DFT results

- Ti2W5 (Fmmm), uniaxial [100] strain of +1%: PBEsol density of electronic states g(E) within roughly 0.2 eV on either side of the Fermi level 0.849 states/eV per atom, E_strain 1.565 meV/atom, axial stress under uniaxial loading (tensile positive) 3.139 GPa
- NNb (Fm-3m): PBEsol density of electronic states g(E) within roughly 0.2 eV on either side of the Fermi level 0.441 states/eV per atom, average vF 8.733 10⁵ m/s, modulus of rigidity (Hill average) 145.9 GPa, Young's modulus (Voigt–Reuss–Hill average) 382.6 GPa, elastic stiffness coefficient c11 741.8 GPa, elastic stiffness coefficient c12 134.9 GPa; vs experiment: shear modulus 165 GPa (Voigt average of elastic constants measured by neutron scattering), Young's modulus 360 GPa (cubic, 298 K), C11 608 GPa (295 K, neutron scattering), C12 134 GPa (295 K, neutron scattering)
- C2Hf2N3Nb3 (C2/m): PBE density of electronic states g(E) within roughly 0.2 eV on either side of the Fermi level 0.364 states/eV per atom
- AgCa2Ge (Amm2): PBE density of electronic states g(E) within roughly 0.2 eV on either side of the Fermi level 0.598 states/eV per atom, average vF 3.818 10⁵ m/s